1. NbMn4Cd [F-43m]: DFT (r2SCAN) electronic DOS in a window of about ±0.2 eV centered on the Fermi energy 0.491 states/eV per atom, degree of spin polarisation around EF 11.02 %, highest spin magnetic moment among all atomic sites 3.772 μB
2. Ca4GeTe5 [I4/mmm]: DFT (r2SCAN) E_form -1.5 eV per atom
3. Al5As2Bi3 [R3m], in the unit cell of Al5As2Sb3: DFT (PBEsol) lowest zone-center optical phonon frequency (negative if imaginary) 21.47 cm-1
4. Sn4Ge2SeTe5 [P3m1]: B1WC V/N 29 Å³ per atom
5. CsLuO2 [P63/mmc], in the unit cell of RbLuO2: DFT (PBEsol) (remark: without LO-TO splitting) maximum zone-center phonon frequency (no LO-TO splitting) 514 cm-1
6. KSr2InBr6 [R3]: B1WC V/N 38 Å³ per atom
7. Pb2ScNbO6 [R-3]: DFT (PBEsol) calculated band gap Eg 2.4 eV; vs experiment: Pb2ScNbO6 (alloy, Pm-3m): band gap = 3.2 eV (optical absorption edge)
8. CaCdZn2Se4 [Pmm2]: TASK electron band mass 0.22 mₑ